Simulation summary

| formula | space group | case | measured | theory | calculated band gap [eV] |
|---|---|---|---|---|---|
| Mo5WGe6Si6 | No. 38 | - | - | HSE06 | 0.00 |
| MgHf4N5 | I4/m | - | - | v2-sregTM | 0.00 |
| MgScNi | Cmcm | (001) surface, 7.5 Å film | - | HSE06 | 0.00 |
| InGa3AsSb3(010) surface | No. 8 | 11.0 Å thick layer | - | PBEsol | 0.00 |
| KNCO | No. 160 | - | - | HSE06 | 5.76 |
| In2S3 | R-3c | (11-20) surface, 9.9 Å film | bulk In2S3 (β, I41/amd): band gap = 2.1 eV (indirect) | HSE06 | 1.51 |
| K2NiF4-type distrontium titanate | - | - | band gap = 3.5 eV (powder, UV-Vis against BaSO4) | HISS | 4.30 |
| Li3AlGa2O6(010) surface | No. 8 | 4.6 Å thick layer | - | PBEsol | 2.45 |
| HfTiMnRh(110) surface | No. 99 | 8.7 Å thick layer | - | PBEsol | 0.00 |
| In2AsBi(110) surface | No. 122 | 9.2 Å thick layer | - | PBEsol+D3 | 0.51 |
| Ca2AlTaO6(010) surface | No. 14 | 10.8 Å thick layer | - | r²SCAN+rVV10 | 3.87 |
| magnesium orthogermanate(001) surface | No. 70 | 5.4 Å thick layer | Mg2GeO4 (spinel, Fd-3m): optical gap = 5.1 eV (film, spectroscopic ellipsometry) | HISS | 5.39 |
| Zr4FeAg | - | (110) film, about 9 Å thick | - | HSE06 | 0.00 |
| Rb2SrCr2O8 | No. 166 | - | - | LDA+U | 3.12 |
| Li4SrBi2 | C2/m | - | - | DD-RSH-CAM | 0.88 |
| AgCu7(100) surface | No. 139 | 5.5 Å thick layer | - | HSE06 | 0.00 |